Computed values

According to HSE06 hybrid DFT, tetragonal LaMn₂Ga₂ (I4/mmm) (remark: not the ground state) has a near-Fermi-level density of states (DOS, window half-width ≈ 0.2 eV) of 0.518 states/eV per atom, a spin polarisation in the vicinity of the Fermi level of -17.96 %, a modulus of rigidity (Hill average) of 43.88 GPa, a VRH Young's modulus of 107.6 GPa, an elastic constant C11 of 119.8 GPa and an elastic constant C12 of 30.90 GPa. At the BEEF-vdW level, orthorhombic Hf₂AlN₃ (Immm) shows a near-Fermi-level density of states (DOS, window half-width ≈ 0.2 eV) of 0.235 states/eV per atom. According to DFT (PBEsol), rhombohedral Mg₃VRh₄ (R-3m) has a near-Fermi-level density of states (DOS, window half-width ≈ 0.2 eV) of 0.440 states/eV per atom, a modulus of rigidity (Hill average) of 75.59 GPa, a VRH Young's modulus of 195.1 GPa, an elastic constant C11 of 258.2 GPa, an elastic constant C12 of 106.7 GPa and an elastic constant C13 of 97.78 GPa. At the DFT (PBEsol) level, trigonal BaLaAl₂Ge₂ (P-3m1) shows a near-Fermi-level density of states (DOS, window half-width ≈ 0.2 eV) of 0.445 states/eV per atom, a modulus of rigidity (Hill average) of 45.71 GPa, a VRH Young's modulus of 109.7 GPa, an elastic constant C11 of 136.8 GPa, an elastic constant C12 of 37.00 GPa and an elastic constant C13 of 32.84 GPa. According to r2SCAN meta-GGA, CaNiC (P42/mmc) (on the lattice of CaNiN) has a near-Fermi-level density of states (DOS, window half-width ≈ 0.2 eV) of 0.372 states/eV per atom and a largest single-site spin moment (m_max) of 0.000 μB. At the HSE06 hybrid DFT level, cubic Sr₃InO (Pm-3m) (+2% biaxial strain parallel to (001)) shows a near-Fermi-level density of states (DOS, window half-width ≈ 0.2 eV) of 0.593 states/eV per atom, a strain energy Es of 0.817 meV atom⁻¹ and a mean biaxial stress (tension positive) of 0.245 GPa. According to r2SCAN+SOC, orthorhombic TiPSe (Immm) has a near-Fermi-level density of states (DOS, window half-width ≈ 0.2 eV) of 0.169 states/eV per atom. At the DFT (PBEsol) level, tetragonal Ag₂CdVTe₄ (I-42m) shows a near-Fermi-level density of states (DOS, window half-width ≈ 0.2 eV) of 0.384 states/eV per atom, a spin polarisation in the vicinity of the Fermi level of 98.44 % and a largest single-site spin moment (m_max) of 1.204 μB. At the BEEF-vdW level, ZrTe2 (R-3m) (+1% biaxial strain in the (0001) plane, other dimensions held) shows a near-Fermi-level density of states (DOS, window half-width ≈ 0.2 eV) of 0.279 states/eV per atom, an average Fermi velocity of 3.953 10⁵ m/s, a strain energy Es of 0.946 meV atom⁻¹ and a mean biaxial stress (tension positive) of 0.604 GPa. At the r2SCAN-L level, GeNb3C3Sn (Pmm2) (+1.5% biaxial strain in the (001) plane, other dimensions held) shows a near-Fermi-level density of states (DOS, window half-width ≈ 0.2 eV) of 0.498 states/eV per atom. According to DFT (PBEsol), orthorhombic FeB (iron monoboride) (Cmcm) ([100], [001] shear strain component = +6.75%) has a near-Fermi-level density of states (DOS, window half-width ≈ 0.2 eV) of 0.810 states/eV per atom, an average Fermi velocity of 2.462 10⁵ m/s, a spin polarisation in the vicinity of the Fermi level of -55.84 %, a largest single-site spin moment (m_max) of 1.158 μB, a strain energy Es of 25.01 meV atom⁻¹ and a τ of 15.35 GPa. Experiment gives unstrained FeB (Pnma) an ordered moment of 1.1 μB (for Fe, 4 K, magnetisation). At the r2SCAN+SOC level, tetragonal Zr₅Ru₃ (P4/mmm) (-0.75% axial strain in the [110] direction) shows a near-Fermi-level density of states (DOS, window half-width ≈ 0.2 eV) of 0.651 states/eV per atom, a strain energy Es of 0.507 meV atom⁻¹ and a tension-positive uniaxial stress of -1.189 GPa.